First-principles data

crystal & space group & case & theory & remark & result & measured \\
\hline
B33 NiZr & Cmcm & cell edges ordered a < c < b & DFT (r2SCAN) & the lattice has imaginary phonons at 295 K in one or more functionals & cell length a 3.267 Å; cell length b 10.022 Å; lattice parameter c 4.042 Å & a = 3.262, b = 9.972, c = 4.103 Å (orthorhombic Cmcm, 300 K, powder XRD, on the paper's own axes) \\
β-phase Si$_3$N$_4$(0001) covered by 6.0 OH and 6.0 NH per nm² & - & reaction N-H* + Hf(NMe2)4 → N-Hf(NMe2)3* + HNMe2 (Hf(NMe2)4 = tetrakis(dimethylamido)hafnium) at a full inhibitor layer of bis(dimethylamino)dimethylsilane (bound by SiMe2(NMe2)2 + H* → SiC4H12N* + C2H7N; 2.0 per nm²), less one molecule per cell,, 1.50 nm² supercell & r²SCAN+rVV10 & an unconfirmed saddle; other bonds change too; the slab has a lower form & shorter active H-N distance in the transition state 1.25 Å; longer reacting H–N bond distance at the saddle point 1.41 Å; shorter active Hf-N distance in the transition state 2.17 Å; longer reacting Hf–N bond distance at the saddle point 3.39 Å & - \\
interstitial Re in amorphous TaN & - & relaxation started from the biggest holes in the network, averaged over sites & RPBE on r²SCAN geometries & the same calculation in r2SCAN missed its lab check; a learned potential made the glass; the glass settled further at some sites; single hops understate the barrier to diffusion & energy barrier of the most facile single hop 1.84 eV; saddle-point solution energy of the lowest-barrier hop vs. bulk Re 3.33 eV & - \\
α-cristobalite SiO$_2$(101) surface with 2.4 OSi(CH3)3 and 2.4 OH groups per nm² & - & Hf atom (bonded to 4 Cl, and to O of the surface) of intact adsorbed HfCl4, areal coverage of 0.61 per square nanometer & PBEsol ΔSCF on r²SCAN+rVV10 geometries & its lab check passed, but had no case like this; one of several forms of this termination; its calibration, in a metal, may not carry over; less sure for a transition metal in a compound & E$_B$(Hf 4f7/2) (adsorbate-free surface E$_{vac}$ = 0, calibrated to one experimental line) 22.28 eV & - \\